First-principles data

When cubic NiNbSi (space group F-43m) is calculated with PBE, the density of electronic states g(E) within roughly 0.2 eV on either side of the Fermi level is 0.953 states/eV per atom and the mean Fermi speed is 3.065 10⁵ m/s.

When orthorhombic Zr3GeO8 (space group Pmmm) is calculated with PBEsol, the mean atomic volume is 12.1 Å^3/atom. As measured, Zr3GeO8 (I-42m) has a volume of 10.91 Å³/atom (diffraction).

When spinel VMg2O4 (FM state) is calculated with revPBE, the net spin moment is 0.14 Bohr magnetons per atom.

We ran PBE0@PBE on Al2ZrO5 (space group Cmcm) and found that its theoretical Eg^dir is 7.680 eV.

We ran PBEsol on monoclinic WK2O4 (space group C2/m) (at 3 gigapascals) and found that its harmonic mean of the directional hole effective masses is 2.837 m_0.

We ran PBE on trigonal SnSi5C3Ge3 (space group P3m1) and found that its mean atomic volume is 16.8 Å^3/atom.

We ran PBE on tetragonal BiIn (space group P4/nmm) (-2.4% axial strain in the [001] direction) (remark: without LO-TO splitting) and found that its ω_max(Γ) is 114 cm^-1.

When TiSi3O8 (space group C2) is calculated with LDA, the mean atomic volume is 16.5 Å^3/atom.